Computed values

## zincblende InP
PBE+D3(BJ) results
computed band gap: 0.42 eV
experiment: band gap 1.34 eV (zincblende, 300 K, direct)

## MoTe2, freestanding sheet
DFT-r2SCAN results
work function: 4.58 eV

## Cd2ZnTe3(100) surface [Imm2], thickness t = 6.7 Å
DFT-r2SCAN results
surface energy: 0.29 J/m2

## ordered Si0.25Ge0.75 [Cmcm]
GFN1-xTB (tight binding) results
volume: 23.7 Å³/atom

## SiO2 [Pna2_1]
HSE06@PBE results
computed smallest direct gap: 7.527 eV
experiment: SiO2 (P42/mnm): optical gap 8.75 eV (single crystal, 290 K, optical absorption threshold)

## Mo3InSe3 [P63/m], (0001) surface, 11.1 Å film
DFT-PBE results
work function: 4.30 eV

## ordered Ge0.5Si0.5O2(100) surface [Cmmm], thickness t = 15.3 Å
HSE06@PBE results
computed smallest direct gap: 4.396 eV

## HfSiO4 [F-43m], (110) surface, 5.8 Å film
HSE06@PBE results
ionization potential: 9.01 eV